Simulation summary

| formula | symmetry | system | expt. | theory | remark | result |
|---|---|---|---|---|---|---|
| SnSi4Ge2C | Pm, no. 6 | +2% biaxial strain in the (001) plane | - | r2SCAN+SOC | - | density of states N(E) averaged over approximately EF ± 0.2 eV 0.098 states/eV per atom; strain energy 9.354 meV atom⁻¹; direction-averaged in-plane stress σip (positive for tension) 3.714 GPa |
| Tl2PbICl3 | Cm, no. 8 | - | - | PBEsol | - | orientationally averaged effective hole mass (harmonic average) 1.043 m_0; highest phonon frequency at q = 0 for the cell used in the calculation 188.8 cm-1 |
| SrGaPO | P3m1 | on the lattice of BaGaPO | - | HSE06 | - | theoretical VBM–CBM gap 2.29 eV |
| Hg3SSeTe | Cm | - | - | r2SCAN+D4 | doubtful: it includes the strain energy of another functional's geometry | ΔEf -0.20 eV atom⁻¹ |
| tetragonal Pt2Si | - | - | - | HSE06 | - | lowest optical phonon frequency at Γ (imaginary shown as negative) 140.2 cm-1 |
| Xe | P63/mmc | - | Xe (Fm-3m): band gap = 9.28 eV (experimental value quoted from Haensel et al.) | r2SCAN+D3(BJ) | - | theoretical VBM–CBM gap 6.94 eV |
| LaAlSeS | Pm, no. 6 | -0.8% biaxial strain in the (001) plane | - | PBEsol | without LO-TO splitting | top zone-centre optical mode 319 cm-1 |
| BSF | Amm2, no. 38 | - | - | mBJ | - | theoretical VBM–CBM gap 4.60 eV |
| BaMg2PtAu | I4mm, no. 107 | - | - | r2SCAN | - | ρ0λ along c 14.26 10⁻¹⁶ Ω m² |
| Au2Ga2TeSe3 | C2, no. 5 | - | - | PBEsol | - | highest phonon frequency at q = 0 for the cell used in the calculation 232.3 cm-1 |
| CaZrB4 | P6/mmm | - | - | PBEsol | - | resistivity–mean free path product in the basal plane 12.78 10⁻¹⁶ Ω m²; ρ0λ along c 19.00 10⁻¹⁶ Ω m²; Poisson's ratio (Hill) 0.142; polycrystalline longitudinal sound velocity 9.447 km/s; vt (polycrystal) 6.100 km/s; θD^el 896.7 K |
| NaLi2AgI4 | I-42m, no. 121 | -3% uniaxial strain along [110] | - | r2SCAN | without LO-TO splitting | top zone-centre optical mode 285 cm-1 |
| Rh2PtSn | P4/mmm, no. 123 | - | - | HSE06 | - | density of states N(E) averaged over approximately EF ± 0.2 eV 0.489 states/eV per atom; mean Fermi speed 4.999 10⁵ m/s |
| Sr2SI2 | R-3m | - | - | vdW-DF3-opt2 | - | elastic constant C33 27.00 GPa; elastic constant C44 8.31 GPa; Poisson's ratio (Hill) 0.259 |
| CdGaSbSe | R3m, no. 160 | - | - | PBEsol | - | G_VRH 23.39 GPa; Young's modulus (Voigt–Reuss–Hill average) 61.05 GPa; elastic constant C11 88.25 GPa; elastic constant C12 35.04 GPa; elastic constant C13 31.19 GPa; elastic constant C33 99.46 GPa |
| PdTl2F6 | Fm-3m, no. 225 | - | - | HSE03 | - | theoretical VBM–CBM gap 2.72 eV |
| NaAgAl2S4 | I-4 | -1% biaxial strain in the (001) plane | - | HSE06 | - | theoretical VBM–CBM gap 3.62 eV |
| CuAuIn4 | P4/mmm, no. 123 | - | - | r2SCAN | - | density of states N(E) averaged over approximately EF ± 0.2 eV 0.321 states/eV per atom; direction-averaged ωp 7.448 eV; basal-plane Drude plasma energy ħω_p 7.492 eV; unscreened plasma frequency along c 7.361 eV; ρ × λ (directional average) 11.18 10⁻¹⁶ Ω m²; resistivity–mean free path product in the basal plane 11.13 10⁻¹⁶ Ω m² |
| SnTaNbO6 | Cm, no. 8 | -1% biaxial strain in the (001) plane | - | LDA | - | theoretical VBM–CBM gap 2.32 eV |
| B3 MgSe | - | +1.5% biaxial strain in the (111) plane | - | PBEsol+D3(BJ) | - | strain energy 2.722 meV atom⁻¹; direction-averaged in-plane stress σip (positive for tension) 1.223 GPa |
| MoGe2 | Fddd | on the lattice of TiGe2 | - | r2SCAN | - | density of states N(E) averaged over approximately EF ± 0.2 eV 0.191 states/eV per atom |
| TaVNbRu | Imma | - | - | r2SCAN | - | mass per unit volume 11.35 g/cm^3; mean nearest-neighbour distance 2.725 Å; a-axis length 6.268 Å; unit-cell edge length b 6.316 Å; c 6.293 Å; mean Ta–neighbor distance (8 nearest neighbors) 2.725 Å |
| Ru3GeSi2 | P4/mmm | - | - | PBEsol | - | incompressibility 263 GPa |
| ordered Hf2In0.5Al0.5 | P-6m2, no. 187 | - | - | r2SCAN | - | mean atomic volume 20.7 A^3/atom |